Simulation summary

Crystal  Space group  System  Functional  Remark  Result  measured
TaNSe  C2/m, no. 12  -  DFT (PBEsol)  doubtful: the gap is so narrow that the bands may be inverted  electron effective mass m* 0.61 mₑ  -
Mo2SSeTe2  P3m1  -  PBE+D3(BJ)  -  lattice constant a 3.351 Å; c 12.97 Å; density 7.346 g/cm³; mean nearest-neighbour (NN) spacing 2.556 Å  -
molybdenum disulfide  -  2D form, in-plane ε$_{xx}$ = ε$_{yy}$ = +1.2%  HSE06@PBE  -  calculated minimum direct band gap 2.017 eV  -
SiPb  F-43m  -  SCAN  -  calculated bandgap energy 0.0 eV  -
Mo$_4$S$_7$Se  Pm, no. 6  uniaxial ε_[010] = +2.25%, ε$_⊥$ = 0  HSE06@PBE  -  calculated minimum direct band gap 1.857 eV  -
Ga$_3$N$_2$As  Imm2, no. 44  -  DFT (PBE)  -  mean atomic volume 15 A^3/atom  -
Mg$_3$Zn$_2$O$_5$  R$\bar{3}$m, no. 166  under 2 GPa  hybrid DFT (HSE06)  -  calculated minimum direct band gap 4.078 eV  -
InAlO$_3$  R3, no. 146  biaxial ε$_∥$ = -1.5%, (0001) plane  DFT (PBEsol)  -  mean atomic volume 11 A^3/atom  -
Rb$_2$TaNbO$_6$  Pmm2, no. 25  under 10 GPa  DFT (PBE)  -  mean atomic volume 13 A^3/atom  -
Ca$_5$NiCu$_4$  P2$_1$/m, no. 11  -  DFT (PBE)  -  net magnetic moment μ 0.0 μB per atom  -
FePtNi  I4mm, no. 107  -  DFT (PBE)  -  net magnetic moment μ 1.3 μB per atom  -
InAl4  R-3m  -  LDA (VWN)  -  mean density of states in a window of roughly ±0.2 eV centred on E$_F$ 0.440 states/eV per atom  -
laurite (ruthenium disulfide)  -  -  PET-OMat-S (machine-learned potential)  -  lowest zone-centre optic mode frequency (negative when imaginary) 153.8 cm-1  -
rutile-type iridium oxide  -  uniaxial strain ε = +2% along [001]  DFT (LDA)  -  mean atomic volume 10 A^3/atom  unstrained IrO2 (P42/mnm): volume 10.68 Å³/atom (diffraction)
tin ditelluride  -  2D form  DFT (PBEsol)  -  mean density of states in a window of roughly ±0.2 eV centred on E$_F$ 0.526 states/eV per atom  -
Na$_4$HgVO$_5$  Cmcm, no. 63  -  PBE+U  -  net magnetic moment μ 0.0 μB per atom  -
Fe$_2$SbTe  P$\bar{6}$m2, no. 187  uniaxial ε_[0001] = +1.6%, ε$_⊥$ = 0  DFT (PBEsol)  -  net magnetic moment μ 0.6 μB per atom  -
CdZnI$_4$  -  2D form  DFT (PBE)  -  hole effective mass m$_h$* harmonically averaged over directions 0.622 mₑ; average in-plane Young's modulus of the sheet 20.32 N/m  -
strontium titanate  R3m, no. 160  biaxial ε$_∥$ = +2.25%, (11$\bar{2}$0) plane  DFT (PBE)  doubtful: the cells may differ in a second way, such as a distortion that only some of them made, so their differences needn't come from the stated change  lowest zone-centre optic mode frequency (negative when imaginary) 90.72 cm-1; average high-frequency dielectric constant 5.562; long-wavelength index of refraction (isotropic average) 2.358  unstrained SrTiO3 (Pm-3m): refractive index 2.41 (visible light); unstrained SrTiO3 (cubic perovskite, Pm-3m): electronic permittivity 5.1 (single crystal, ellipsometry)
Al$_2$Ga$_2$SbBi$_3$  Pm, no. 6  -  MACE-MPA-0 (machine-learned potential)  doubtful: it relaxed to a cell whose proportions differ from the given one's by over 8%; without LO-TO splitting  top zone-centre optical mode 230 cm-1  -
WMoS$_2$Se$_2$  P3m1, no. 156  biaxial ε$_∥$ = +1.5%, (0001) plane  GFN1-xTB (tight binding)  -  hole effective mass m$_h$* harmonically averaged over directions 0.651 mₑ; elastic strain energy 4.865 meV per atom; avg. in-plane stress (+ = tension) 2.758 GPa  -
θ-TaN  P-6m2  +2.4% uniaxial strain along [0001]  DFT (r2SCAN)  without LO-TO splitting  top zone-centre optical mode 508 cm-1  -
Au4SnSb  R3  at 8 GPa  DFT (PBE)  -  calculated bandgap energy 0.0 eV  -
HgZnTe2  P3m1  +1.5% uniaxial strain along [0001]  DFT (PBEsol)  without LO-TO splitting  top zone-centre optical mode 168 cm-1  -